DFT results

Crystal & Symmetry & Case & experimental value & Method & Result \\
\hline
Ba$_{5}$Bi$_{2}$OSe & P4/mmm, #123 & - & - & HSE03 & theoretical lowest direct bandgap 0.910 eV \\
LaF$_{3}$ & P6$_{3}$/mmc, #194 & - & LaF3 (P-3c1): band gap 10.0 eV (approximate) & LC-ωPBE & theoretical lowest direct bandgap 15.38 eV \\
NaBe$_{4}$P$_{3}$ & R-3m, #166 & - & - & B3LYP & theoretical lowest direct bandgap 3.370 eV \\
SbI3 & P-31m & on the lattice of RuI3 & unstrained SbI3 (R-3): band gap 2.3 eV & HSE06 hybrid DFT & theoretical lowest direct bandgap 1.723 eV \\
ScPO$_{4}$ & Cmcm, #63 & - & - & HSE06 hybrid DFT & theoretical lowest direct bandgap 5.606 eV \\
GaAlO$_{3}$ & Cmc2$_{1}$, #36 & - & GaAlO3 (alloy, R-3c): band gap 6.45 eV (film, XPS energy-loss onset) & rev-vdW-DF2 & theoretical lowest direct bandgap 3.003 eV \\
WMo$_{2}$Se$_{6}$ & P-6m2, #187 & +1.5% biaxial strain in the (0001) plane & - & DD-r2SCANH & theoretical lowest direct bandgap 1.708 eV \\
ordered Ga$_{0.875}$Al$_{0.125}$Te$_{0.125}$Se$_{0.875}$ & P3m1, #156 & at 1 GPa & - & HSE06+D3 & theoretical lowest direct bandgap 1.534 eV \\
C$_{5}$H$_{10}$N$_{2}$O$_{7}$P$_{2}$ & P-1, #2 & at 4 GPa & - & r2SCAN+D3(BJ) & theoretical lowest direct bandgap 5.169 eV \\
La$_{4}$PtO$_{8}$ & Cmmm, #65 & - & - & M06-HF & theoretical lowest direct bandgap 10.19 eV \\
C$_{2}$H$_{3}$P & Cmc2$_{1}$, #36 & - & - & HSE06+D3 & theoretical lowest direct bandgap 4.659 eV; reciprocal of the direction-averaged inverse hole effective mass 2.486 m₀ \\
ordered Hf$_{0.5}$Zr$_{0.5}$Mo$_{2}$O$_{8}$ & C2, #5 & +1% biaxial strain in the (001) plane, other dimensions held & - & vdW-DF2 & theoretical lowest direct bandgap 2.992 eV \\
Al3BAs3Sb & Amm2 & -2% uniaxial strain along [001] & - & r2SCANh & theoretical lowest direct bandgap 1.491 eV \\
β-CuCNS & R3m, #160 & -2% biaxial strain in the (10-10) plane & CuCNS (rhombohedral beta-CuCNS, R3m): smallest direct gap 3.84 eV (film, UV-vis absorption) & HSE06 hybrid DFT & theoretical lowest direct bandgap 3.415 eV \\
BaHSeBr & P6$_{3}$mc, #186 & - & - & r2SCANh & theoretical lowest direct bandgap 4.284 eV \\
Ge$_{3}$H$_{12}$AlN & R3m, #160 & - & - & GW (G₀W₀@HSE06) & theoretical lowest direct bandgap 7.193 eV \\
Hf2ZrSnS8 & P1 & - & - & r2SCANh & theoretical lowest direct bandgap 1.718 eV \\
Ba$_{2}$ZrS$_{2}$Te$_{2}$ & I4/mmm, #139 & +3% uniaxial strain along [001], other dimensions held & - & HSE06 hybrid DFT & theoretical lowest direct bandgap 0.666 eV; E(ε) − E(0) 5.210 meV per atom; uniaxial stress (tension positive) 1.777 GPa \\
Ba$_{2}$BO$_{3}$Br & P321, #150 & - & - & DFT (PBEsol) & theoretical lowest direct bandgap 2.873 eV \\
Cs$_{2}$NaScCl$_{6}$ double perovskite & Fm-3m, #225 & +2% biaxial strain in the (001) plane, other dimensions held & - & DD-r2SCANH & theoretical lowest direct bandgap 7.765 eV \\
ordered Zn$_{0.5}$Mg$_{0.5}$Se & Pmc2$_{1}$, #26 & - & - & DD-r2SCANH & theoretical lowest direct bandgap 3.484 eV \\
PbMg$_{2}$Se$_{2}$Te & P3m1, #156 & - & - & r2SCAN0 & theoretical lowest direct bandgap 2.976 eV \\
Ba$_{2}$AuP & R3m, #160 & - & - & LC-ωPBE+SOC & theoretical lowest direct bandgap 5.373 eV; shear modulus (VRH average) 13.33 GPa; VRH-averaged elastic modulus E 33.94 GPa; c$_{11}$ 47.45 GPa; c$_{12}$ 18.60 GPa; c$_{13}$ 13.67 GPa \\
Ba2BiI & R-3m & - & - & evGW0@r2SCAN & theoretical lowest direct bandgap 1.950 eV \\
CaP2GeO6 & R-3 & on the lattice of CaB2GeO6 & - & DFT (PBEsol) & theoretical lowest direct bandgap 3.482 eV \\
C$_{24}$H$_{18}$N$_{6}$ & P-1, #2 & at 0.5 GPa & - & r2SCAN+D3(BJ) & theoretical lowest direct bandgap 0.243 eV \\
CsRbPtH$_{4}$ & I-4m2, #119 & -1% uniaxial strain along [100] & - & r2SCAN0 & theoretical lowest direct bandgap 4.605 eV \\
Tl2PdF3Br & Amm2 & - & - & HSE06 hybrid DFT & theoretical lowest direct bandgap 2.839 eV \\
In$_{5}$GaAs$_{3}$Sb$_{3}$ & Pmm2, #25 & - & - & TASK & theoretical lowest direct bandgap 0.175 eV \\
C$_{6}$Al$_{2}$Cl$_{10}$N$_{2}$S$_{4}$ & P-1, #2 & at 4.5 GPa & - & HSE06+D3 & theoretical lowest direct bandgap 1.636 eV \\
Sc$_{6}$AsN$_{5}$ & P31m, #157 & +1% biaxial strain in the (0001) plane, other dimensions held & - & r2SCAN meta-GGA & theoretical lowest direct bandgap 2.149 eV \\
ordered Mg$_{0.25}$Zn$_{0.75}$HfN$_{2}$ & C2, #5 & - & - & r2SCAN meta-GGA & theoretical lowest direct bandgap 2.817 eV \\